[r²SCAN+rVV10] monoclinic MnSb2S4 (C2/m): V/N = 23 Å³ per atom; vs experiment: MnSb2S4 (Pnma): volume = 22.45 Å³/atom (diffraction)
[B3LYP] rock-salt ZnO: V/N = 10 Å³ per atom; vs experiment: ZnO (P63mc): volume = 11.80 Å³/atom (diffraction)